* InAlP2 (I-42d), (001)-plane biaxial strain: -1.5%: HISS+SOC calculated band gap 2.61 eV [observed: Al0.5In0.5P (alloy, F-43m): smallest direct gap 2.69 eV (film, 5 K)]